Simulation summary

Cu₂CdSiS₃Se (Cm)
functional: LDA
cell volume per atom: 19.1 Å^3/atom

W3B4 (Immm)
functional: HISS+SOC
cell volume per atom: 9.4 Å^3/atom

antifluorite Mg₂Ge (Fm3̄m), -1% biaxial strain in the (111) plane
functional: vdW-DF2
cell volume per atom: 22.4 Å^3/atom

HfMn₂AsP (P4/nmm)
functional: r2SCAN
remark: doubtful: the cells may be in different spin or electronic states, so their differences needn't come from the stated change
cell volume per atom: 14.4 Å^3/atom

PdAgGa2 (P4/mmm)
functional: PBEsol
cell volume per atom: 15.4 Å^3/atom

β-MoB₂
functional: PBEsol
cell volume per atom: 9.0 Å^3/atom
experiment: MoB2 (P6/mmm): volume = 8.36 Å³/atom (diffraction)

NbW₂S₆ (Cm)
functional: r²SCAN+D3(BJ)
cell volume per atom: 18.3 Å^3/atom

InAlS₃ (R3c), +2% biaxial strain in the (0001) plane
functional: WC
cell volume per atom: 19.8 Å^3/atom

FeTe (I4/m)
functional: PBEsol
cell volume per atom: 19.5 Å^3/atom
experiment: FeTe (P63/mmc): volume = 17.67 Å³/atom (diffraction)

NaYCo₄O₈ (F4̄3m), -3% biaxial strain in the (001) plane
functional: PET-OMat-S (machine-learned potential)
cell volume per atom: 10.5 Å^3/atom

Si3C4 (C2/m)
functional: PBEsol
cell volume per atom: 10.0 Å^3/atom

RbGeCl₃ (Amm2)
functional: PET-MAD-S 1.6 (machine-learned potential)
cell volume per atom: 29.3 Å^3/atom
experiment: RbGeCl3 (P21/m): volume = 30.86 Å³/atom (diffraction)

Ga₄Al₃InAs₆Sb₂ (Cm)
functional: PBEsol
cell volume per atom: 24.9 Å^3/atom

Ag2In4BiSbS4 (C222)
functional: PBEsol
cell volume per atom: 27.6 Å^3/atom

Cd₂SnO₄ (Fddd)
functional: SG4
cell volume per atom: 14.5 Å^3/atom
experiment: Cd2SnO4 (Pbam): volume = 12.51 Å³/atom (diffraction)

V₂Pt₃ (Immm), -1.5% biaxial strain in the (100) plane
functional: r2SCAN
cell volume per atom: 14.0 Å^3/atom

TiVS4 (P-3m1)
functional: rVV10
cell volume per atom: 18.7 Å^3/atom

Hg₂Zn₃S₄Te (R3m)
functional: PBEsol
cell volume per atom: 23.1 Å^3/atom

C₆H₂B₂Cl₂Se₄ (P1̄), -1% biaxial strain in the (001) plane
functional: PET-OMAD-S+D3(BJ) (machine-learned potential)
cell volume per atom: 17.2 Å^3/atom

Pb₃WO₆ (Fm3̄m)
functional: r2SCAN
cell volume per atom: 15.9 Å^3/atom

C₂H₈ClNOSi (P1̄)
functional: rVV10
cell volume per atom: 10.5 Å^3/atom

Mo₂V₂C₃ (R3m), at 4 GPa
functional: PET-OMAD-S (machine-learned potential)
cell volume per atom: 10.1 Å^3/atom

Sc₄InY₂P₇ (R3̄m), at 4.5 GPa
functional: PBEsol
cell volume per atom: 18.8 Å^3/atom

Y2Ni2Zn (Immm)
functional: r²SCAN+rVV10
cell volume per atom: 18.0 Å^3/atom